Hg3Te2Cl2 (I213): calculated and measured properties

Volume: calculated: HSE06 31.35 Å³/atom; rSCAN 30.2 Å³/atom; PET-MAD-S 1.6 (machine-learned potential) 29.95 Å³/atom; SevenNet-l3i5 (machine-learned potential) 32.49 Å³/atom; r2SCAN 30.23 Å³/atom; PBEsol+D3 24.52 Å³/atom; PBEsol 29.02 Å³/atom; MACE-MPA-0 (machine-learned potential) 32.09 Å³/atom; r2SCAN+D4 29.45 Å³/atom; PBE0-1/3+SOC 30.75 Å³/atom; HSE06+D3 28.27 Å³/atom; PBE 32.38 Å³/atom; r2SCAN+rVV10 28.83 Å³/atom; r2SCAN+D3(BJ) 29.13 Å³/atom | expt.: 29.01 Å³/atom (diffraction)
Direct gap: calculated: GW (G0W0 from r2SCAN) 3.17 eV; PBEsol 1.95 eV; AM05 2.04 eV; PBE0-1/3+SOC 3.98 eV; B3LYP 3.30 eV; PBEsol+D3 1.70 eV; HISS+SOC 3.13 eV; r2SCAN+D3(BJ) 2.27 eV; HSE06 2.89 eV; r2SCAN 2.36 eV; PBE 1.95 eV; LDA 1.89 eV; MVS 3.12 eV; PBEsol+D3(BJ) 2.00 eV | expt.: 2.82 eV (smallest direct gap, 295 K, absorption edge)
Density: calculated: r2SCAN+D4 7.47 g/cm³; PBE 6.8 g/cm³; HSE06 7.021 g/cm³; r2SCAN 7.28 g/cm³; r2SCAN+rVV10 7.63 g/cm³; HSE06+D3 7.79 g/cm³; r2SCAN+D3 7.55 g/cm³ | expt.: 7.12 g/cm³ (powder)
Band gap: calculated: LDA 1.86 eV; WC 1.98 eV; HSE06 2.82 eV; PBE 1.94 eV; PBE0-1/3+SOC 3.96 eV; GW (G0W0 from r2SCAN) 3.13 eV; PBEsol+D3 1.54 eV; MS1 2.32 eV; GW (G0W0 from HSE06) 3.37 eV; B3LYP 3.27 eV; rSCAN 2.25 eV; HSE06+D3 2.80 eV; mBEEF 2.41 eV; r2SCAN 2.28 eV | expt.: 2.63 eV (295 K, absorption edge); 3.0 eV; 2.6 eV
Lattice constant a: calculated: r2SCAN 9.459 Å; HSE06 9.575 Å | expt.: 9.326 Å (cubic)